Computed values

According to GGA-PBEsol, ZrIr3Ge4 (Pm, #6) has a calculated band gap of 0.00 eV. According to GGA-PBEsol, Mn3Pd7 (C2/m) (spins alternating (010) planes) has a calculated band gap of 0.00 eV. At the DFT-LDA level, AlB3N4 (Cm, #8) shows a calculated band gap of 2.46 eV. According to HSE, TaNi4 (R-3m, #166) has a calculated band gap of 0.00 eV. At the HSE06+D3(BJ) level, C14H8Se2 (P2_1/c, #14) (+2% (100) biaxial strain, out-of-plane dimension fixed) shows a calculated band gap of 3.17 eV. According to r²SCAN, Fe6PtNi (Fm-3m) (+2.25% biaxial strain in the (110) plane) has a calculated band gap of 0.00 eV. According to PBEsol+DMFT, Ni3Fe (Pmmn, #59) (-2% equibiaxial strain in (001)) has a calculated band gap of 0.00 eV. According to HSE, AlIn2Sb3 (Imm2) (+1% uniaxial strain along [100]) has a calculated band gap of 0.00 eV. At the GFN1-xTB (tight binding) level, ordered WSe1.25S0.75 (Cm, #8) (ε_[010] = -1.5%, uniaxial) shows a calculated band gap of 1.83 eV. At the rev-vdW-DF2 level, MnGeO2 (Cmc21) (+2% biaxial strain in the (010) plane, other dimensions held) shows a calculated band gap of 0.41 eV. According to B3PW91, strontium orthogermanate (I4/mmm, #139) has a calculated band gap of 4.81 eV. At the r²SCAN level, HfGeTe4 (Cmc2_1, #36) (pressure: 1.5 GPa) shows a calculated band gap of 0.40 eV. When HfGeTe4 (Cmc21) at ambient pressure is measured, the band gap is 0.6 eV (UV-vis-NIR absorption). According to HSE, Nb2TiMo (P4/mmm, #123) has a calculated band gap of 0.00 eV. At the HSE level, Cs4TlSb3 (Pmm2, #25) (in the Cs4TlBi3 lattice) shows a calculated band gap of 0.00 eV. According to SCAN, Ga4NP2As (Cm, #8) (ε_[001] = +3%, uniaxial) has a calculated band gap of 0.00 eV. According to evGW0@PBEsol, C5H5ClIN (P2_1/m, #11) (-2.25% [001] uniaxial strain, lateral dimensions fixed) has a calculated band gap of 4.82 eV. According to HSE, Hf3NbAl12 (Im-3m, #229) (in the Ti3NbAl12 lattice) has a calculated band gap of 0.00 eV. At the SCAN level, cesium hexachlorotantalate (F-43m, #216) shows a calculated band gap of 3.15 eV. According to SG4, Sr3PbSn2O9 (P-3m1) (at 16 GPa) has a calculated band gap of 1.43 eV. According to HSE, nickel carbodiimide (Cmcm, #63) has a calculated band gap of 3.22 eV. According to HSE06+D3, ordered Hf0.75Zr0.25S2 (R-3m, #166) has a calculated band gap of 1.80 eV. At the r²SCAN level, Nb8Ru (I4/mmm, #139) (ε_[100] = +1%, uniaxial) shows a calculated band gap of 0.00 eV. According to MS1, CaYZn2Ga2 (P-3m1) has a calculated band gap of 0.00 eV. According to LDA (VWN), CuZrF6 (P21/c) has a calculated band gap of 0.00 eV.